Simulation summary

Within perturbation theory (r2SCAN), ZnBe₄S₅ in No. 5 is found to have an electronic permittivity, as AMSET was given it of 5.1.
CsK₂P₁₁ in No. 5 was studied in r2SCAN+rVV10, where its formation energy equals -0.4 eV per atom.
Within r2SCAN+rVV10, LiSr₂NH₂ in No. 62 is found to have a formation energy of -0.7 eV per atom.
LiBaSb in No. 194 was studied in r2SCAN+rVV10, where its calculated Kane energy of the transition across the least direct gap equals 2.95 eV.
Within GW (G₀W₀@r2SCAN), Ca₂HfTiO₆ in No. 14 is found to have a calculated band gap of 5.1 eV.
Within r²SCAN, CuPt-ordered Ga₂AsP in No. 160 is found to have a calculated band gap of 1.5 eV. Measurements on Ga2AsP (alloy, F-43m) find a band gap of 2.0 eV (300 K).
Within HSE, PtRhSe2I2 in P2/m is found to have a calculated least direct gap of 0.94 eV.
Within r2SCAN, of the electrons alone, at long wavelengths, NaBaBN₂ in No. 129 is found to have a refractive index of 1.937 and a birefringence of 0.139.
BaCd₂P₂ in No. 164 was studied in an optimally tuned hybrid (PBE-based), where its tuned share of exact exchange at short range equals 18.7 % and its spread of the Wannier function that it's tuned on equals 4.07 Å².
AcHS in No. 129 was studied in LDA, where its depth of absorption at 30.4 nm by TDDFT equals 74.4 nm, its depth of absorption at 58.4 nm by TDDFT equals 9.1 nm, its reflectance at 30.4 nm by TDDFT equals 0.52 %, its reflectance at 58.4 nm by TDDFT equals 7.4 % and its depth of absorption at 30.4 nm over that at 58.4 nm equals 8.2.
Within phonons alone in PBEsol, at 300 K, TcSi in No. 187 is found to have a mean free path of electrons at 300 K of 9.1 nm.
Cs₂NaPbBr₂Cl₄ in No. 139 was studied in r²SCAN, where its density equals 3.94 g/cm³, its energy above competing phases equals 50 meV/atom, its cohesive energy equals 3.00 eV/atom and its states at Fermi level equals 0.50 per eV per atom.
SrPd₂Ga₂ in No. 139 was studied in r²SCAN, where its share of sunlight that a flat surface absorbs equals 29 %, its plasmonic quality −ε1/ε2 at 633 nm equals 1.10, its reflectance at 633 nm equals 71 %, its transmittance of daylight through a film 10 nm thick equals 46 % and its contrast of the reflectance between polarisations at 633 nm equals 12 points.
Within r²SCAN, CaLaO(BO₃) in No. 146 is found to have a volume of 14 Å³ per atom.
Within r²SCAN, IrInSn in No. 216 is found to have a width of the hyperbolic range of photon energy of 0.00 eV, a chroma C* of 2, a lightness L* of 71, a redness a* of -1, a yellowness b* of 1 and a least plasma energy over polarisations of 7.02 eV.
dolomite-type MgSn(BO₃)₂ was studied in r²SCAN, where its electronic permittivity equals 3.17, its lowest optical vibration at Γ equals 218 cm⁻¹ and its highest vibration at Γ, with the longitudinal shift equals 1413 cm⁻¹.